DFT results

crystal & symmetry & method & result & lab value \\
\hline
PtI2Br2 & Cmmm & rev-vdW-DF2 & magnetic moment per atom 0.00 μB per atom & - \\
CoSbTe & Pmn2₁ & r2SCAN & solar absorptance αs (flat surface) 49 %; −ε1/ε2 at 633 nm 0.00; reflectivity at 633 nm 52 %; daylight transmittance at a film thickness of 10 nm 16 %; reflectance contrast between polarisations at 633 nm 2 points; imaginary part of the interband dielectric function averaged over 800–2500 nm 8.2 & - \\
F₆Li₂Si & P312 & HSE06 & calculated electronic band gap 10.92 eV & - \\
Hg₃Sr & P6₃/mmc & r²SCAN+rVV10 & spin polarization of the current (negative for minority spin) 0.0 %; root-mean-square band velocity at EF 7.43 10⁵ m/s; min. plasma freq. over all directions 5.03 eV; ρλ 14.4 10⁻¹⁶ Ω m²; resistivity times electron mean free path along the axis where the product is smallest 12.6 10⁻¹⁶ Ω m²; worst-axis ρλ product 15.5 10⁻¹⁶ Ω m² & - \\
Hf₂PdRuSn₂ & P-4m2 & r2SCAN & formation enthalpy -0.56 eV/atom & - \\
C₂N₇Na₅ & P-1 & HSE06 & calculated electronic band gap 4.31 eV & - \\
BaCuScTe₃ & Cmcm & r2SCAN & magnetic moment per atom 0.00 μB per atom & - \\
CsHNb₂O₅ & I4₁md & PBE0 & average volume per atom 15.9 Å³/atom & - \\
perovskite CaH₃Ni & - & PBEsol & electron-phonon resistivity at 300 K along the direction of highest conductivity 2.64 μΩ-cm; electrical resistivity anisotropy ratio (max/min) 1.00; ρ(300 K) for 8 nm × 8 nm wire 5.7 μΩ-cm; ρph(300 K) × density 10.4 μΩ cm g/cm³ & - \\
IrNbNi₂ & Pmmn & r2SCAN & magnetic moment per atom 0.00 μB per atom & - \\
H₃NaS₂ & C2/m & r²SCAN+rVV10 & formation enthalpy -0.44 eV/atom & - \\
Au₃BaCa₂Pt & Imm2 & PBE & average volume per atom 26.4 Å³/atom & - \\
Mg2Pt & P4/mmm & r2SCAN & formation enthalpy -0.69 eV/atom & Mg2Pt (I4/mcm): formation enthalpy -0.6758 eV/atom (powder, 298 K, solution calorimetry in tin) \\
ZrRh3C & Pm-3m & PBE & density 9.75 g/cm^3; energy relative to competing phases 231 meV/atom; cohesive energy 6.57 eV/atom; DOS(EF) 1.24 per eV per atom & - \\
rock-salt ScSe & - & anisotropic Eliashberg theory in PBEsol & critical temperature within the anisotropic Migdal–Eliashberg formalism 8.4 K & - \\
Cu₃Na₃P₂ & P-3m1 & r²SCAN+rVV10 & formation enthalpy -0.27 eV/atom & - \\
NbO₅V & Cc & G0W0 with spin-orbit coupling & calculated electronic band gap 3.96 eV & - \\
SrH2 & I4/mmm & HSE06 & average volume per atom 13.7 Å³/atom & SrH2 (Pnma): volume 14.93 Å³/atom (293 K, diffraction) \\
CsCu₂I₃ & Cmcm & HSE06 & average volume per atom 38.1 Å³/atom & volume 35.30 Å³/atom (diffraction) \\
CdCsP & Cmcm & r²SCAN+rVV10 & magnetic moment per atom 0.00 μB per atom & - \\
ClCuTh & P-3m1 & optB86b-vdW & calculated electronic band gap 0.00 eV & - \\
BaO₂Pb & C2/c & G0W0 with spin-orbit coupling & calculated electronic band gap 2.99 eV & - \\
GeNaNbO₅ & P2₁/c & HSE06 & calculated min. direct gap 4.87 eV & - \\
CaNaO₁₀PSiTi₂ & C2 & r²SCAN, of the electrons alone, at long wavelengths & optical refractive index 1.994; Δn 0.278 & - \\